tetragonal yttrium trialuminide in I4/mmm; DFT-r2SCAN; formation energy -0.29 eV/atom [observed: YAl3 (P63/mmc): formation enthalpy -186 kJ/mol, or -0.481 eV per atom (give or take 0.019, at 298 K, by high-temperature Calvet calorimetry)]
tetragonal HfVSb in I4/mmm; DFT-r2SCAN; formation energy -0.42 eV/atom
ScRh2Tl in Fm-3m; DFT-r2SCAN; formation energy -0.65 eV/atom
tetragonal YAgS2 in I41md; DFT-r2SCAN; formation energy -1.54 eV/atom
rhombohedral RbBa2YS4 in R-3m; DFT-r2SCAN; formation energy -2.12 eV/atom
tetragonal Rh2ZrGa in I4/mmm; DFT-r2SCAN; formation energy -0.95 eV/atom
triclinic HgZn2(PO4)2 in P-1; DFT-r2SCAN; formation energy -1.90 eV/atom
tetragonal RhPd4GaPb2 in I4/mcm; DFT-r2SCAN; formation energy -0.27 eV/atom
CdUO4 in R-3m; r2SCAN+D4; formation energy -2.68 eV/atom
tetragonal MoCuGa4 in I4/mmm; DFT-r2SCAN; formation energy -0.20 eV/atom
rhombohedral rubidium beryllium borate fluoride in R32; DFT-r2SCAN; formation energy -3.04 eV/atom
tetragonal Ca2Mg5Pd3 in P4/mbm; DFT-r2SCAN; formation energy -0.43 eV/atom
hexagonal RaCu2 in P6/mmm; DFT-r2SCAN; formation energy 0.10 eV/atom
tetragonal Cs2LiH3 in P4/mmm; DFT-r2SCAN; formation energy -0.23 eV/atom
trigonal Pd3W4S14 in P312; optB86b-vdW; formation energy -0.59 eV/atom
tetragonal RbK2OI in P4/mmm; r2SCAN+rVV10; formation energy -1.42 eV/atom
orthorhombic SrCdSn in Pnma; DFT-r2SCAN; formation energy -0.62 eV/atom
NaZn2Bi2 in I4/mmm; r2SCAN+rVV10; formation energy -0.12 eV/atom
tetragonal Cs3Sn2Cl7 in I4/mmm; r2SCAN+rVV10; formation energy -1.80 eV/atom
trigonal Cs2LiCoF6 in P-3m1; r2SCAN+U; formation energy -2.78 eV/atom
monoclinic InSbBr6 in C2; vdW-DF-cx; formation energy -0.70 eV/atom
rhombohedral La4Th in R-3m; r2SCAN+rVV10; formation energy 0.02 eV/atom
tetragonal dihydrogen monoxide in I41md; r2SCAN+D4; formation energy -1.06 eV/atom [observed: H2O (ice I (hexagonal), P63/mmc): formation enthalpy -292.72 kJ/mol (273 K)]
tetragonal MoRh2Zn in P4/mmm; DFT-r2SCAN; formation energy -0.34 eV/atom